Simulation summary

orthorhombic dysprosium iron germanide (Dy3FeGe2) (space group Pnma, orthorhombic); GGA-PBE; volume 22 Å³ per atom
ScPb2SbO6 (space group P4/mmm); GGA-PBE; elastic constant C13 86.41 GPa; elastic constant C33 255.5 GPa; elastic constant C44 76.23 GPa; Poisson's ratio (Hill average) 0.267; longitudinal speed of sound in a polycrystal 5.473 km/s; transverse speed of sound in a polycrystal 3.086 km/s
MgGeO2 (space group Cmc21); rev-vdW-DF2; energy of formation -1.9 eV per atom
α-cesium lead iodide; GGA-PBEsol; volume 49 Å³ per atom [experiment: CsPbI3 (Pnma): volume = 44.51 Å³/atom (295 K, diffraction)]